| Formula | Symmetry | Case | observed | Functional | Cell volume per atom [Å³/atom] |
|---|---|---|---|---|---|
| SnCSi₂O₈ | Pm | - | - | PBEsol | 11 |
| 2H-AgInO₂ | - | -3% biaxial strain in the (0001) plane | unstrained AgInO2 (R-3m): volume 14.63 Å³/atom (diffraction) | LDA | 14 |
| Pt₂Ir₂GeSi₃ | Pm | - | - | PBEsol | 15 |
| SiGe | I4̄m2 | - | - | MACE-MPA-0 (machine-learned potential) | 17 |